Computed values

Compound	Space group	System	measured	Functional	Remark	V/N [Å³ per atom]
rock-salt tin(II) sulfide	-	-	volume = 24.39 Å³/atom (diffraction)	rSCAN	-	24.4
NbW6	No. 69	uniaxial [100] strain of -3%	-	GFN1-xTB (tight binding)	-	16.8
AuCu3-type MgPd3	-	-	-	SCAN	-	15.0
Pb2TiSnO6	No. 25	-	-	vdW-DF-cx	-	13.4
rock-salt ScBi	Fm-3m	-	-	PET-OMat-S (machine-learned potential)	-	27.5
Pb2ZrSnO6	No. 38	(001)-plane biaxial strain: -1%	-	MACE-MPA-0 (machine-learned potential)	-	14.6
CoNi3GeSi3	No. 6	(001)-plane biaxial strain: +1%	-	GFN1-xTB (tight binding)	doubtful: it relaxed to a cell whose proportions differ from the given one's by over 8%	13.3
ZnSnO2	Pmm2	-	-	PBE+D3(BJ)	-	16.4
CuBiO2	No. 99	-	-	PBE+D3(BJ)	-	14.2
TiMoS4	No. 6	-	-	optB88-vdW	-	18.7
Sc3BiO6	No. 155	R3 site ordering, fraction of unlike pairs = 38%	-	MACE-MPA-0 (machine-learned potential)	-	13.1
ordered Zr0.25Ti0.75O2	No. 21	(010)-plane biaxial strain: +2.4%	-	PET-MAD-S 1.6+D3(BJ) (machine-learned potential)	-	12.2
CsSc3Au2Te6	C2/m	-	-	DFT (LDA)	-	28.8
BiPb2TaO6	No. 25	-	-	DFT-PBEsol	-	16.7
cubic ScPb2TaO6	No. 225	-	-	DFT-PBEsol	-	13.3
SrMn2Nb2O9	Cmc21	-	-	PBE+U	-	13.4
C14 MgZn2	-	-	volume = 16.23 Å³/atom (diffraction)	PET-OMAD-S (machine-learned potential)	-	15.9
zinc-blende magnesia	-	-	MgO (Fm-3m): volume = 9.28 Å³/atom (77 K, diffraction)	DFT-r2SCAN	-	11.8
4H-silicon carbide	No. 186	-	SiC (R3m): volume = 10.33 Å³/atom (diffraction)	DFT (LDA)	-	10.2
TaMo2CuAl7	Cm	-	-	DFT-PBEsol	-	14.9
WMoSe2Te2	No. 187	-	-	MACE-MPA-0+D3(BJ) (machine-learned potential)	-	22.3
Hf2Ti2CN3	No. 160	-	-	DFT-PBEsol	-	10.6
ordered Si0.5Ge0.5	No. 15	-	-	DFT-PBE	-	21.9
ordered Mo0.75W0.25S2	No. 44	(010)-plane biaxial strain: +2%	-	optB88-vdW	-	19.1